Computed values

Q: What does PBE+D3(BJ) give for a two-dimensional (2D) nanosheet of ordered SnS1.5Se0.5 (space group Cm) (2 layers thick)?
A: The electron affinity is 5.22 eV.

Task: estimate the HSE06 result for a two-dimensional (2D) nanosheet of 2H-stannic sulfide (space group P-3m1) (2 layers thick).
Answer: electron affinity 4.94 eV
Experimentally, SnS2 (P-3m1) has an electron affinity of 4.2 eV.

Task: estimate the PBE0@PBE result for a two-dimensional (2D) nanosheet of Sn2PtS2Se4 (space group Cm) (2 layers thick) (remark: doubtful).
Answer: electron affinity 4.54 eV

Task: estimate the PBE result for a slab cut parallel to the (010) plane of InAl2P3 (~12 Å thick ({110} of the parent cubic lattice)).
Answer: electron affinity 4.41 eV

Q: What does PBEsol give for YScAlN3(11-20) surface (space group P3m1) (8.0 Å slab)?
A: The electron affinity is 2.52 eV.

Q: What does optB88-vdW give for Ga2Al3As4Sb(11-20) surface (space group R3m) (6.2 Å slab)?
A: The electron affinity is 4.93 eV.

Task: estimate the LDA result for a two-dimensional (2D) nanosheet of orthorhombic germanium(II) sulfide (2 layers thick).
Answer: electron affinity 3.90 eV
When GeS (Pnma) is measured, the electron affinity is 4.11 eV (photoemission ionisation energy minus band gap).

Q: What does PBE+D3(BJ) give for a two-dimensional (2D) nanosheet of 1T-hafnium(IV) sulfide (2 layers thick)?
A: The electron affinity is 5.19 eV.

Q: What does HSE06@PBE give for ZrGeTe4(110) surface (space group Cmc2_1) (3.8 Å slab)?
A: The electron affinity is 3.45 eV.

Task: estimate the r2SCAN result for the (10-10) surface of wurtzite CdTe (space group P63mc) (11.9 Å film).
Answer: electron affinity 3.88 eV
In the lab, CdTe (zinc blende, F-43m) shows an electron affinity of 4.28 eV (300 K).

Task: estimate the PBEsol result for zinc silicon nitride(11-20) surface (space group P3m1) (9.1 Å slab).
Answer: electron affinity 4.10 eV

Task: estimate the LDA result for ordered Si0.5Ge0.5(001) surface (space group C2/c) (7.2 Å layer with hydrogen surface passivation).
Answer: electron affinity 3.48 eV

Q: What does PBEsol give for CaCdZnSb2(11-20) surface (space group P3m1) (9.1 Å slab)?
A: The electron affinity is 3.38 eV.

Task: estimate the PBE result for a sheet of ZrTiN2I2 (space group Pmm2) (2 layers) (remark: doubtful).
Answer: electron affinity 4.95 eV

Q: What does PBEsol give for ordered Rb0.5Na0.5F(110) surface (space group P4/mmm) (10.6 Å slab)?
A: The electron affinity is 0.98 eV.

Q: What does LDA give for Si2CN4(100) surface (space group Aea2) (13.8 Å slab)?
A: The electron affinity is 3.31 eV.